First-principles data

- gamma-InSe in R3m: revPBE+D3 volume 28.7 Å³ per atom
- PbFCl-type bismuth oxybromide: revPBE (remark: it relaxed far from the starting structure) volume 29.4 Å³ per atom; vs experiment: volume = 20.64 Å³/atom (diffraction)